HSE06 predicts that tin antimonide (SnSb) (space group Pmna) (superlattice with a 2 + 2 repeat) has a calculated E_gap of 0.0 eV. As measured, SnSb (alloy, R-3m) has a band gap of 0 eV (metallic, no gap).

GW (G₀W₀@HSE06) gives cubic perovskite yttrium monoaluminate (space group Pm-3m) a calculated E_gap of 5.1 eV.

GW (G₀W₀@PBE) predicts that Rb2Pt3Se2S2 (space group Fmm2) (superlattice with a 1 + 1 repeat) has a calculated E_gap of 2.1 eV.

PBEsol+DMFT predicts that VCrPt2 (space group P4/mmm) (superlattice with a 1 + 1 repeat) has a calculated E_gap of 0.0 eV.

HSE06 gives Hf8VMo (space group P2/m) (superlattice with a 1 + 1 repeat) a calculated E_gap of 0.0 eV.

PBEsol gives FeCo3Al2 (space group P4/mmm) a calculated E_gap of 0.0 eV.

HSE12 gives NbPtSi (space group Pnma) a calculated E_gap of 0.0 eV.

HSE06 predicts that Co2NiCuAl4 (space group Pmm2) has a calculated E_gap of 0.0 eV.

HSE06 gives ZrTiSi2O8 (space group I-4m2) (1 + 1 superlattice) a calculated E_gap of 4.3 eV.

HSE06 gives NbZn2Tl (space group P4/mmm) a calculated E_gap of 0.0 eV.

TASK gives Cr2Ru5Rh5 (space group Pmma) (superlattice with a 2 + 2 repeat) a calculated E_gap of 0.0 eV.

WC predicts that FeRuN4 (space group P2/m) (superlattice with a 1 + 1 repeat) has a calculated E_gap of 0.0 eV.

r2SCAN gives MoWAg2CuAl3 (space group Pm) (superlattice with a 2 + 2 repeat) a calculated E_gap of 0.0 eV.

HSE06 predicts that 1T-germanium(II) iodide has a calculated E_gap of 2.6 eV. Experimentally, it has a band gap of 2.59 eV (optical measurement).

PBEsol+D3 gives argentic fluoride (AgF2) (space group Immm) a calculated E_gap of 0.0 eV. In the lab, AgF2 (alpha-AgF2, Pbca) shows a band gap of 2.2 eV (ceramic, spectroscopic ellipsometry).

LDA predicts that ordered Sr0.5Ca0.5AuBi (space group P3m1) (superlattice with a 1 + 1 repeat) has a calculated E_gap of 0.0 eV.

LDA gives Y2CrFeIn (space group Pmmm) (superlattice with a 1 + 1 repeat) a calculated E_gap of 0.0 eV.

r2SCAN predicts that Cr2Mn3In (space group P4/mmm) has a calculated E_gap of 0.0 eV.

r2SCAN-L predicts that ordered Mo0.5W0.5Ge2 (space group Cmmm) (superlattice with a 1 + 1 repeat) has a calculated E_gap of 0.0 eV.

r2SCAN predicts that LiPdAu (space group P-4m2) (2 + 2 superlattice) has a calculated E_gap of 0.0 eV.

MGGAC gives a sheet of SnAt2 a calculated E_gap of 2.2 eV.

HSE06 predicts that ordered MgS0.5Se0.25Te0.25 (space group P-4m2) has a calculated E_gap of 2.5 eV.

PBEsol predicts that Hf3Sn (space group Pm-3n) has a calculated E_gap of 0.0 eV.

rSCAN gives Cr2FeAl (space group Immm) a calculated E_gap of 0.0 eV.